Calculated properties

## LiAsO2 (lithium metaarsenite) (P4mm, No. 99)
HSE06@PBE results
calculated minimum direct band gap: 2.821 eV

## KY2CuS4 (Cmcm), +0.5% biaxial strain in the (001) plane
r²SCAN results
calculated minimum direct band gap: 1.284 eV

## SiO2 (I41/amd)
HSE06 results
calculated minimum direct band gap: 8.882 eV
observed: SiO2 (P42/mnm): optical gap = 8.75 eV (single crystal, 290 K, optical absorption threshold)

## Sn2AsF (Pmn2_1, No. 31)
PBE0@PBE results
calculated minimum direct band gap: 1.708 eV

## ordered In0.5Al0.5N (Cm, No. 8), +3% [100] uniaxial strain, lateral dimensions fixed
RPBE results
calculated minimum direct band gap: 0.943 eV
observed: In0.5Al0.5N (alloy, wurtzite, P63mc): optical gap = 2.56 eV (film, sputtered on sapphire, degenerate n-type 10^20-10^21 cm-3, Burstein-Moss shifted)

## beta-dimagnesium diphosphate (C2/m, No. 12)
LDA results
calculated minimum direct band gap: 5.656 eV

## YAlO3 (R-3c), started as R-3c
GW (G0W0 from PBEsol) results
calculated minimum direct band gap: 7.299 eV

## AlGaAsP (Pmm2, No. 25)
B3LYP results
calculated minimum direct band gap: 2.685 eV